First-principles data

With DFT (PBEsol), we obtain for tetragonal CaFe2P2 (#139) an average volume per atom of 14 Å^3/atom. In the lab, CaFe2P2 (I4/mmm) shows a volume of 14.84 Å³/atom (diffraction).
Calculations on tetragonal Ra3Ge4Se (#140) with r2SCAN meta-GGA yield a net spin moment of 0.0 μ_B/atom.
Calculations on H in an interstitial position in rhombohedral Y4O4TeF2 (#166) with r2SCAN, against HSE06's band edges yield a formation energy of interstitial H⁺ with the Fermi level at the valence band maximum of 1.66 eV.
Calculations on a (010)-oriented monoclinic Cs2KB6O10Br surface (#8) with r2SCAN meta-GGA yield an ionisation energy of 6.0 eV.